[PET-OMat-S (machine-learned potential)] Ta2O5 (tantalum oxide) (Pmmn), +2.25% biaxial strain in the (001) plane, other dimensions held: lowest Γ-point phonon frequency excluding acoustic modes (imaginary reported as negative) = -63.53 cm-1
[SevenNet-l3i5 (machine-learned potential)] ZrTi3O8 (zirconium titanium oxide) (P1), -1% biaxial strain in the (001) plane: mean atomic volume = 12.4 A^3/atom
[SCAN] WCo (P-6m2), on the lattice of WRu: total magnetic moment per atom = 0.64 Bohr magnetons per atom
[r2SCAN meta-GGA] AuInTe2 (gold indium telluride) (P3m1): DOS within ~0.2 eV of EF = 0.203 states/eV per atom
[DFT-LDA] SnSi2 (tin silicide) (P3m1): mean atomic volume = 23.6 A^3/atom
[r2SCAN meta-GGA] YScIn2N4 (yttrium scandium indium nitride) (R-3m), -1.5% uniaxial strain along [11-20]: computed Eg = 2.25 eV
[DFT (PBEsol)] chalcopyrite CuBS2, +1% biaxial strain in the (001) plane: computed Eg = 1.52 eV [experimental value: CuBS2 (I-42d): optical gap 3.61 eV (at an unstated temperature, by diffuse reflectance, on a powder)]
[PW91] CaSc2HfO6 (P4/mmm) (remark: doubtful: it includes the strain energy of another functional's geometry): enthalpy of formation = -2.84 eV per atom
[DFT (PBE)] rock salt LaAs: bulk modulus K = 66 GPa [experimental value: bulk modulus 92 GPa]
[PBE+rVV10L] Ba2ZrPbO6 (barium zirconium lead oxide) (Fm-3m), -1% biaxial strain in the (001) plane (remark: doubtful): electron effective mass m* = 0.36 m₀
[DFT (PBE)] CuO (copper oxide) (P42/mmc), at 8 GPa: a = 2.885 Å, lattice parameter c = 5.165 Å, ρ_calc = 6.144 g/cc, average nearest-neighbor distance = 1.936 Å, minimum first-shell distance around O = 1.936 Å, distance from O to its farthest first-shell neighbor = 1.936 Å [experimental value: CuO (tenorite, C2/c) at ambient pressure: density 6.4 g/cm³]
[DFT (PBEsol)] HfTi2Cr2N5 (hafnium titanium chromium nitride) (R3m): DOS within ~0.2 eV of EF = 0.366 states/eV per atom, spin polarization ratio near the Fermi energy = -14.56 %, largest on-site spin moment = 2.205 μ_B
[DFT (PBEsol)] HfZr4O10 (R-3m): electron effective mass m* = 0.82 m₀
[PBE+D3(BJ)] WMoS2Se2 (Pm), -4.5% biaxial strain in the (001) plane, other dimensions held: average nearest-neighbor distance = 2.417 Å, minimum first-shell distance around W = 2.372 Å, distance from W to its farthest first-shell neighbor = 2.510 Å
[DFT (PBEsol)] Sb2VFeO6 (R3) (remark: not the ground state; doubtful): DOS within ~0.2 eV of EF = 0.889 states/eV per atom, spin polarization ratio near the Fermi energy = 9.99 %, largest on-site spin moment = 3.532 μ_B
[BLYP] B1 LiCl, +2% uniaxial strain along [111]: mean atomic volume = 18.1 A^3/atom [experimental value: unstrained LiCl (Fm-3m): volume 17.00 Å³/atom (diffraction)]
[DFT (PBEsol)] Ge2Si (P3m1), +1.5% biaxial strain in the (0001) plane: mean atomic volume = 22.5 A^3/atom
[DFT (PBE)] rock-salt RbF (Fm-3m): computed minimum vertical band gap = 5.554 eV [experimental value: optical gap 9.5 eV (lowest absorption peak)]
[DFT (PBE)] hexagonal WN (P-6m2): mean atomic volume = 10.3 A^3/atom [experimental value: volume 10.23 Å³/atom (diffraction)]
[r2SCAN meta-GGA] CsRbBr2 (cesium rubidium bromide) (P-3m1): lowest Γ-point phonon frequency excluding acoustic modes (imaginary reported as negative) = 48.22 cm-1
[PW91] Al2NP (P3m1), +1.2% uniaxial strain along [1-100]: computed Eg = 0.00 eV
[PET-OMat-S (machine-learned potential)] Co6TiSiGe5 (P6mm), at 10 GPa: mean atomic volume = 12.1 A^3/atom
[SevenNet-l3i5 (machine-learned potential)] CuScO2 (copper scandium oxide) (R3m): mean atomic volume = 13.0 A^3/atom [experimental value: CuScO2 (P63/mmc): volume 12.74 Å³/atom (290 K, diffraction)]
[DFT (PBEsol)] Li8GeO6 (R-3), +1.6% biaxial strain in the (0001) plane: a = 5.416 Å, lattice parameter c = 14.55 Å, ρ_calc = 3.021 g/cc, average nearest-neighbor distance = 1.935 Å, minimum first-shell distance around Ge = 1.965 Å, distance from Ge to its farthest first-shell neighbor = 1.965 Å
[DFT-LDA] AgI (silver iodide) (Fm-3m): mean atomic volume = 25.6 A^3/atom [experimental value: AgI (P6mm): volume 34.45 Å³/atom (diffraction)]
[DFT (PBEsol)] MoCr3O8 (molybdenum chromium oxide) (P2/m), -2.4% uniaxial strain along [001]: distance from Mo to its farthest first-shell neighbor = 1.997 Å, mean lateral strain ε_lat = 0.883 %
[DFT (PBEsol)] ZrTa3Si4 (zirconium tantalum silicide) (Pmm2): DOS within ~0.2 eV of EF = 0.443 states/eV per atom
[DFT (PBE)] AlTaO4 (Cmc21), -1.5% uniaxial strain along [001]: distance from O to its farthest first-shell neighbor = 2.013 Å, mean lateral strain ε_lat = 0.327 %
[DFT (PBEsol)] FeSb2 (Pa-3): enthalpy of formation = 0.13 eV per atom [experimental value: FeSb2 (Pnnm): formation enthalpy -15.1 kJ/mol, or -0.0522 eV/atom (298 K)]
[PBE+U] Mn4PbO8 (manganese lead oxide) (C2/m): a = 12.54 Å, lattice parameter b = 3.211 Å, lattice parameter c = 10.20 Å, conventional unit cell angle β = 123.8 °
[LDA (VWN)] NbRu2Al intermetallic (P4/mmm), +4.5% shear strain between [110] and [001]: DOS within ~0.2 eV of EF = 0.319 states/eV per atom, average vF = 4.383 10⁵ m/s
[PBE+D3(BJ)] CuSnO2 (copper tin oxide) (P4mm), +3% uniaxial strain along [001]: DOS within ~0.2 eV of EF = 0.441 states/eV per atom, average vF = 3.247 10⁵ m/s, uniaxial normal stress (compression negative) = 0.279 GPa